Simulation summary

RbCu3Se2 (P-3m1, #164)
functional: HSE06
theoretical minimum vertical band gap: 2.897 eV

ZnPbP2 (P-4m2, #115), same cell size and shape as ZnSnP2
functional: HSE06
theoretical minimum vertical band gap: 0.538 eV

In3BN4 (P-43m, #215)
functional: rSCAN
remark: doubtful: the gap is so narrow that the bands may be crossed or inverted
theoretical minimum vertical band gap: 0.691 eV

gallium(III) arsenate (C2221, #20), same cell size and shape as GaPO4
functional: PBE0
theoretical minimum vertical band gap: 6.267 eV

Ag3AsO4 (P-43n), +2% biaxial strain in the (001) plane
functional: M06-SX
theoretical minimum vertical band gap: 1.669 eV
expt.: unstrained Ag3AsO4 (P-43n): band gap = 1.55 eV (powder, diffuse reflectance)

ordered Ga0.4Al0.6N (R3m, #160), -1.2% equibiaxial strain in (0001)
functional: HSE06
theoretical minimum vertical band gap: 4.286 eV
expt.: Ga0.4Al0.6N (alloy, P63mc): band gap = 5.0 eV (film, 10 K, band-edge photoluminescence peak)

BaAlGaTe4 (P-42m, #111)
functional: HSE06
theoretical minimum vertical band gap: 1.734 eV

ordered CdS0.25Se0.75 (R3m, #160), -2% equibiaxial strain in (0001)
functional: HSE06
theoretical minimum vertical band gap: 1.492 eV
strain energy E_s: 6.467 meV/atom
average in-plane stress (tensile positive): -1.865 GPa

KBeAs (P-6m2, #187)
functional: MS2
theoretical minimum vertical band gap: 1.572 eV

chalcopyrite MgSiAs2 (I-42d), at 2 GPa
functional: B1WC
theoretical minimum vertical band gap: 1.808 eV
expt.: MgSiAs2 (I-42d) at ambient pressure: band gap = 1.83 eV

Ba3SrNb2O9 (P-3m1, #164), +2% uniaxial deformation along [11-20]
functional: PBEsol
theoretical minimum vertical band gap: 3.039 eV

Rb2NaInI4 (P2/m, #10), +1.5% equibiaxial strain in (100)
functional: TASK
theoretical minimum vertical band gap: 4.478 eV

A-type yttrium(III) oxide, +2.4% equibiaxial strain in (0001)
functional: HSE06
theoretical minimum vertical band gap: 5.979 eV
expt.: unstrained Y2O3 (Ia-3): band gap = 5.6 eV (approximate)

2H-stannic sulfide
functional: N12-SX
theoretical minimum vertical band gap: 2.795 eV
expt.: smallest direct gap = 2.88 eV (CdI2 type (C6), direct transition, optical absorption)

GaAl3P3Sb (Amm2, #38)
functional: HSE06
theoretical minimum vertical band gap: 1.149 eV

AlP (P42/mnm), +3% uniaxial strain along [001]
functional: GW (G₀W₀@r²SCAN)
theoretical minimum vertical band gap: 2.412 eV
expt.: unstrained AlP (F-43m): smallest direct gap = 3.6 eV (298 K, at zone centre)

β-trisilicon tetranitride (P63/m, #176)
functional: N12-SX
theoretical minimum vertical band gap: 6.309 eV
expt.: Si3N4 (cubic spinel, Fd-3m): band gap = 4.8 eV (powder, soft X-ray absorption and emission spectroscopy)

wurtz-stannite Ag2CdSiS4, +2.4% shear, axes [010] and [100]
functional: r²SCAN
theoretical minimum vertical band gap: 1.514 eV
expt.: unstrained Ag2CdSiS4 (Pmn21): band gap = 2.56 eV (powder, diffuse reflectance)

MgSnBr6 (R-3), +3% biaxial strain in the (0001) plane, other dimensions held
functional: evGW@r²SCAN
theoretical minimum vertical band gap: 3.480 eV

InAlPSb (R3m, #160)
functional: HISS
theoretical minimum vertical band gap: 0.705 eV

Fr2KBiH2F4 (I4/mmm, #139)
functional: HSE06
theoretical minimum vertical band gap: 3.416 eV

half-Heusler ScNiBi (F-43m, #216)
functional: rSCAN
theoretical minimum vertical band gap: 1.167 eV

w-boron nitride (P63mc, #186), -1% equibiaxial strain in (11-20)
functional: HSE06
theoretical minimum vertical band gap: 9.914 eV
expt.: BN (hexagonal (h-BN), P63/mmc): smallest direct gap = 6.4 eV (film, 300 K, photocurrent spectroscopy)

BiAlO3 (R3c, #161), same cell size and shape as InAlO3
functional: CAM-B3LYP+SOC
theoretical minimum vertical band gap: 6.228 eV

BaMg4O5 (C2/m, #12)
functional: HSE06
theoretical minimum vertical band gap: 4.318 eV

Al3B3P4As2 (P3m1, #156)
functional: HSEsol
theoretical minimum vertical band gap: 1.490 eV

Ga8P7As (P3m1)
functional: HSEsol
theoretical minimum vertical band gap: 1.763 eV

Ti2Pt2GeSi (P-4m2, #115), +2.4% biaxial strain parallel to (001), zero out-of-plane strain
functional: LDA
theoretical minimum vertical band gap: 0.783 eV

Rb2KIrO6 (Fm-3m, #225)
functional: SCAN0
theoretical minimum vertical band gap: 2.157 eV
median ħω of optical transitions: 3.732 eV

K2Na2OSe (P4mm)
functional: DD-r²SCANH
theoretical minimum vertical band gap: 4.171 eV

Ba2Lu2O5 (P4/mmm, #123), under 8 GPa
functional: PBEsol+D3(BJ)
theoretical minimum vertical band gap: 2.103 eV

zinc-blende BeSe (F-43m), -2.4% biaxial strain in the (111) plane
functional: AM05
theoretical minimum vertical band gap: 4.220 eV
expt.: unstrained BeSe (zincblende, F-43m): smallest direct gap = 5.5 eV (direct gap at zone centre)